First-principles data

Crystal; Space group; Case; Theory; Remark; Result; observed
Ag3In4Sb; Pm; -; PBEsol; -; density of states within about 0.4 eV of the Fermi level 0.355 states/eV per atom; -
SbAsO4; -; F substituting for O (site 3 of 3) in a sheet, 1 in 16; HSE06@PBE; -; "calculated widest gap near the Fermi level 2.241 eV; calculated gap between filled and empty levels 1.994 eV; net spin moment of the cell 1 μB; largest spin moment on one atom 0.205 μB"; -
rhombohedral Mg2SnGeO6; R3, No. 146; -; MACE-MPA-0 (machine-learned potential); -; "transverse speed of sound in a polycrystal 4.060 km/s; elastic Debye temperature 608.4 K"; -
(111)-oriented cubic In surface; Im-3m, No. 229; 4.3 Å film; PBE; doubtful: it includes the strain energy of another functional's geometry; surface energy 0.39 J/m²; In (I4/mmm): mean surface energy 0.63 J/m² (generally measured just below melting point)
monoclinic InAl5N6; Pm, No. 6; -; HSE06@PBE; -; calculated band gap 3.39 eV; -
Ba2HgBi2; Ibam; -; MACE-MPA-0 (machine-learned potential); -; "shear modulus (Hill average) 11.03 GPa; Young's modulus (Hill average) 28.56 GPa; Poisson's ratio (Hill average) 0.294; longitudinal speed of sound in a polycrystal 2.297 km/s; transverse speed of sound in a polycrystal 1.240 km/s; elastic Debye temperature 119.2 K"; -
Ta2Nb4C3; C2/m; -; LDA; -; "density of states within about 0.2 eV of the Fermi level 0.387 states/eV per atom; shear modulus (Hill average) 94.84 GPa; Young's modulus (Hill average) 253.2 GPa"; -
(10-10)-oriented wurtzite ZnSe surface; -; 10.3 Å film; HSE06@PBE; -; calculated smallest direct gap 2.737 eV; bulk ZnSe (wurtzite, P63mc): band gap 2.8 eV (300 K, direct)
(001)-oriented rock-salt SrS surface; -; 17.9 Å film; PBEsol; -; ionization potential 4.58 eV; -
(010)-oriented monoclinic CsGeBr2Cl surface; Cm, No. 8; 4.0 Å film; PBE+D3(BJ); -; electron affinity 2.64 eV; -
cubic LiRuIn2; Fm-3m, No. 225; -; PBEsol; -; volume 16.6 Å³ per atom; volume 16.69 Å³/atom (diffraction)
L12 Ni3Pd; Pm-3m, No. 221; -; r²SCAN; -; "density of states within about 0.4 eV of the Fermi level 1.177 states/eV per atom; spin polarisation near the Fermi level -75.09 %; largest spin moment on one atom 0.893 μB; energy of mixing from Ni and Pd in the Fm-3m structure 32.78 meV/atom"; -
Ge3Sn; C2/m; (110) surface, 8.0 Å film, hydrogen-capped; PBEsol; -; ionization potential 4.70 eV; -
monoclinic In2ScGaZn2O8; Pm, No. 6; -; r²SCAN; doubtful: it includes the strain energy of another functional's geometry; formation energy -2.14 eV per atom; -
layered Li2MnO3; C2/m, No. 12; Cd substituting for Li (site 2 of 3), 1 in 12; revPBE; doubtful: it includes the strain energy of another functional's geometry; substitution energy 3.89 eV; -
cubic Nb3Sn; -; -; PBE; -; formation energy -0.18 eV per atom; NbSn0.3333 (alloy, Pm-3n): formation enthalpy -21.59 kJ/mol (298 K, Knudsen effusion mass spectrometry at high temperature)
trigonal CsK3Pt2C4; P3m1, No. 156; -; r²SCAN; -; mean electron effective mass 0.31 electron masses; -
tetragonal Cd2SSe; P4/mmm, No. 123; -; PBEsol; -; "lattice constant a 3.898 Å; lattice constant c 5.524 Å"; -
Pt2Si; I4/mmm; -; PBEsol; -; "lattice constant a 3.925 Å; lattice constant c 5.938 Å; density 15.18 g/cm³; mean distance to the nearest neighbour 2.461 Å; shortest distance between two atoms 2.461 Å"; a = 3.933, c = 5.91 Å (α, ZrH2 type, at 34 at.% Si), density 15.196 g/cm³ (α, ZrH2 type, at 34 at.% Si, X-ray density)
ZrGeSb; P4/nmm; neutral Zr vacancy, 24-atom cell, from the pure elements; PBEsol; -; formation energy 4.09 eV; -
tetragonal TaBi; I41md, No. 109; -; r²SCAN; -; calculated band gap 0.00 eV; -
CuAlAsI; R3m; sheet, 4 layers; PBE+D3(BJ); -; "mean distance to the nearest neighbour 2.499 Å; height between the outermost atoms 25.16 Å; mean spacing of the layers 6.999 Å"; -
hexagonal MoTaSe2S2; P-6m2, No. 187; Sb substituting for Ta, 11.1% Sb; PBE+D3(BJ); -; "lattice constant a 3.295 Å; lattice constant c 12.39 Å; mean distance from the doped site to its 6 nearest neighbours 2.691 Å; change in volume per atom 0.819 %"; -
monoclinic Ta4Nb2C3; Cm, No. 8; -; MACE-MPA-0 (machine-learned potential); -; volume 14.0 Å³ per atom; -
tetragonal NaFeAs; P4/nmm, No. 129; neutral Na antisite on the As site, 24-atom cell; r2SCAN+rVV10; -; "density of states within about 0.4 eV of the Fermi level 0.571 states/eV per atom; spin polarisation near the Fermi level -31.24 %; net spin moment of the cell 22.38 μB; largest spin moment on one atom 2.855 μB"; -
tetragonal Si4C; I-4m2, No. 119; -; PBEsol; -; "lattice constant a 3.506 Å; lattice constant c 25.43 Å; density 2.642 g/cm³; mean distance to the nearest neighbour 2.117 Å; shortest distance between two atoms 2.009 Å"; -
cubic BaTaO3; Pm-3m, No. 221; neutral Ba monovacancy, 35-atom cell, from the pure elements; PET-OMat-S (machine-learned potential); -; formation energy 1.08 eV; -
orthorhombic SnGeSe2; Pmc21, No. 26; isolated sheet, 3 layers; HSE06@PBE; doubtful; ionization potential 5.03 eV; -
(11-20)-oriented hexagonal MoRu surface; P-6m2, No. 187; 9.6 Å film; rVV10; doubtful: it includes the strain energy of another functional's geometry; surface energy 2.85 J/m²; -
cubic HfZr3C4; Pm-3m, No. 221; -; PW91; -; density of states within about 0.4 eV of the Fermi level 0.152 states/eV per atom; -
Li3Ag; Fm-3m; neutral Ag-on-Li antisite (next to 8 Li), 32-atom cell, Li-rich; LAK; doubtful: it includes the strain energy of another functional's geometry; formation energy 0.15 eV; -
SnGe2SeTe2; P3m1; neutral Sn vacancy, 24-atom cell, from the pure elements; PBEsol; doubtful: it includes the strain energy of another functional's geometry; formation energy 1.29 eV; -